Calculated properties

| formula | symmetry | case | expt. | functional | remark | result |
|---|---|---|---|---|---|---|
| hexagonal HfCrN2 | P-6m2 | - | - | DFT (LDA) | doubtful: it includes the strain energy of another functional's geometry | formation energy -1.39 eV/atom |
| trigonal InScO3 | P3m1 | - | - | SevenNet-0 (machine-learned potential) | - | volume 12.3 Å³/atom |
| tetragonal zirconium silicon sulfide | P4/nmm | (001)-plane biaxial strain: +0.5% | - | MACE-MPA-0 (machine-learned potential) | - | energy relative to the unstrained cell 0.968 meV/atom; mean in-plane stress, positive in tension 1.831 GPa |
| monoclinic NbMo3N4 | C2/m | - | - | DFT-PBE | doubtful: it includes the strain energy of another functional's geometry | formation energy -0.55 eV/atom |
| C | - | sheet, -3% biaxial strain in its plane | - | DFT-PBEsol | doubtful | work function 4.04 eV |
| δ-Pd2Al3 | P-3m1 | (11-20)-plane biaxial strain: +3% | - | DFT-PBE | - | density of states within about 0.2 eV of the Fermi level 0.242 states/eV per atom |
| tetragonal Ru5Cu2Al7 | P4/mmm | (001)-plane biaxial strain: +0.8% | - | DFT-PBEsol | - | energy relative to the unstrained cell 1.628 meV/atom; mean in-plane stress, positive in tension 2.605 GPa |
| Ga4AlP5 | I-4 | - | - | HSE06@PBE | - | calculated smallest direct gap 3.039 eV |
| rhombohedral BiSbSe2Te | R3m | - | a = 4.16, c = 29.41 Å (powder XRD of crushed crystals) | PBE+D3(BJ) | - | density 7.105 g/cm³; mean distance to the nearest neighbour 2.939 Å; lattice constant a 4.161 Å; lattice constant c 28.82 Å; mean distance from the Bi site to its 6 nearest neighbours 3.056 Å |
| cubic TlBiO3 | Pm-3m | - | - | DFT-r2SCAN | - | calculated band gap 0.00 eV |
| cubic cadmium(II) telluride | - | - | Poisson's ratio 0.41 (zincblende), longitudinal speed of sound 3.4 km/s (zincblende, 300 K), transverse speed of sound 1.7 km/s (zincblende, 300 K), Debye temperature 162 K | DFT-PBE | - | Poisson's ratio (Hill average) 0.329; longitudinal speed of sound in a polycrystal 3.126 km/s; transverse speed of sound in a polycrystal 1.577 km/s; elastic Debye temperature 159.6 K |
| tetragonal calcium zirconium trioxide | P4mm | - | - | AM05 | - | calculated smallest direct gap 3.820 eV |
| orthorhombic GeSiO4 | Cmmm | (001)-plane biaxial strain: -3% | - | DFT-PBEsol | - | lattice constant a 5.880 Å; lattice constant b 5.945 Å; lattice constant c 2.839 Å; density 5.511 g/cm³; mean distance to the nearest neighbour 1.780 Å; shortest distance from Ge to its first shell of neighbours 1.855 Å |
| B2 cobalt monoaluminide | Pm-3m | - | bulk modulus 162 GPa | DFT-PBEsol | - | bulk modulus 196 GPa |
| orthorhombic Hf3NbO8 | Cmmm | - | - | MACE-MPA-0 (machine-learned potential) | - | volume 10.8 Å³/atom |
| hexagonal lanthanum sesquioxide | P-3m1 | (11-20) in-plane biaxial strain of -4.5%, no out-of-plane cell relaxation | - | DFT-PBE | - | hole mass (harmonic mean over directions) 1.268 m_e; energy relative to the unstrained cell 57.72 meV/atom; mean in-plane stress, positive in tension -13.50 GPa |